Calculated properties

Within LDA, IrAsTe in P213, #198 is found to have a computed band gap of 0.71 eV. ZnGaInO4 in R3m, #160 (-3% biaxial strain in the (0001) plane) was studied in r2SCAN0, where its computed minimum direct energy gap equals 4.049 eV. When unstrained ZnGaInO4 (R-3m) is measured, the band gap is 3.27 eV (powder, optical gap). AgLi4Br5 in R3m, #160 was studied in vdW-DF-C09, where its ΔE_f equals -1.55 eV/atom. Ba6S5 in C2/m was studied in r²SCAN, where its ΔE_f equals -2.19 eV/atom.